DFT results

Measurements on Cl2Ni (R-3m) find a cohesive energy of 3.37 eV per atom (heats of formation). We ran r²SCAN on CdCl2-type Cl$_{2}$Ni and found that its cohesive energy per atom is 3.47 eV atom⁻¹. When LiBa4Ga5Se12 in P-421c is calculated with BEEF-vdW, the formation energy from the elements is -1.26 eV atom⁻¹. We ran r2SCANh on SSeZr in P3m1, #156 and found that its formation energy from the elements is -1.73 eV atom⁻¹. Experimentally, BaC2 (I4/mmm) has a formation enthalpy of -18 kcal/mol (298 K). When tetragonal BaC$_{2}$ is calculated with SCAN, the formation energy from the elements is -0.06 eV atom⁻¹. Experimentally, SrTe (Fm-3m) has a = 6.659 Å (rock-salt (B1)). We ran PBE on B1 SrTe and found that its unit-cell parameter a is 6.718 Å. In the lab, Se2W (P63/mmc) shows a volume of 20.15 Å³/atom (diffraction). When 2H-Se$_{2}$W in P6$_{3}$/mmc, #194 is calculated with revTPSS, the volume per atom is 21.0 Å3/atom. Experiment gives NiCr2O4 (Fd-3m) a formation enthalpy of -1375.7 kJ/mol, or -2.0369 eV/atom (cubic, 298 K). We ran PBE+U on NiCr2O4 in Fd-3m and found that its formation energy from the elements is -2.02 eV atom⁻¹. As measured, N2OSi2 (Cmc21) has a shear modulus of 100 GPa (ceramic, extrapolated to zero porosity, MgO additive, ultrasonic phase comparison), a Young's modulus of 230 GPa (ceramic, extrapolated to zero porosity, MgO additive, ultrasonic phase comparison) and a Poisson's ratio of 0.2 (ceramic, extrapolated to zero porosity, MgO additive, ultrasonic phase comparison). When N$_{2}$OSi$_{2}$ in Cmc2$_{1}$, #36 is calculated with BLYP, the shear modulus (isotropic average) is 96.7 GPa, the Young's modulus of a randomly oriented polycrystal is 237 GPa, the isotropic transverse contraction ratio is 0.223, the elastic modulus C$_{11}$ is 319 GPa, the elastic modulus C$_{12}$ is 92.4 GPa and the elastic modulus C$_{13}$ is 59.6 GPa. In the lab, MnSn2 (I4/mcm) shows an ordered moment of 2.33 μB (for Mn). We ran vdW-DF3-opt2 on MnSn2 in I4/mcm and found that its Mn spin magnetic moment m$_{s}$ is 2.41 μ_B. As measured, AlNTi2 (P63/mmc) has a shear modulus of 112 GPa (ultrasonic pulse echo), a Young's modulus of 285 GPa (211 MAX phase) and a Poisson's ratio of 0.18 (MAX phase, hexagonal). We ran vdW-DF2 on MAX-phase AlNTi$_{2}$ and found that its shear modulus (isotropic average) is 106 GPa, its Young's modulus of a randomly oriented polycrystal is 254 GPa, its isotropic transverse contraction ratio is 0.198, its elastic modulus C$_{11}$ is 275 GPa, its elastic modulus C$_{12}$ is 59.8 GPa and its elastic modulus C$_{13}$ is 82.7 GPa. We ran PBEsol on FeGe$_{2}$ in I4/mcm, #140 (remark: in its own antiferromagnetic order) and found that its net magnetization is 0.00 μB per atom. We ran r2SCAN, corrected for spin-orbit coupling on K$_{2}$Se$_{6}$Sn$_{2}$Zn in P4/ncc, #130 and found that its formation energy from the elements is -0.86 eV atom⁻¹.